First-principles data

At the r²SCAN level, Ba2BiI (R-3m) shows a volume per atom of 47.5 Å3/atom.

In experiments on HgCl2 (Pnma), the volume is 27.37 Å³/atom (diffraction). According to rev-vdW-DF2, trigonal HgCl₂ (#164) has a volume per atom of 25.8 Å3/atom.

According to r2SCAN+U, cubic ZnNiAl₄O₈ (#216) has a volume per atom of 9.4 Å3/atom.

According to r²SCAN, rhombohedral Ti₃Ru₂Os₃Be₂ (#166) has a volume per atom of 13.2 Å3/atom.

At the HSE06+D3 level, tetragonal RaInAlTe₄ (#82) shows a volume per atom of 36.0 Å3/atom.

According to r²SCAN, hexagonal ZrPdP (#189) has a volume per atom of 16.0 Å3/atom.

According to GGA-PBE, monoclinic AuVO₄ (#15) has a volume per atom of 17.8 Å3/atom.

According to r2SCAN+U, monoclinic Li₄Mo₅F₁₉ (#15) has a volume per atom of 12.2 Å3/atom.

According to r²SCAN, orthorhombic CuMnFeSe₃ (#21) has a volume per atom of 22.6 Å3/atom.

At the r²SCAN level, tetragonal FeAl₃Si₂ (#121) shows a volume per atom of 14.3 Å3/atom.

According to r²SCAN, orthorhombic ZrNbAs (#62) has a volume per atom of 18.3 Å3/atom.

According to r²SCAN, hexagonal CaZn₂N₂ (#194) has a volume per atom of 12.3 Å3/atom.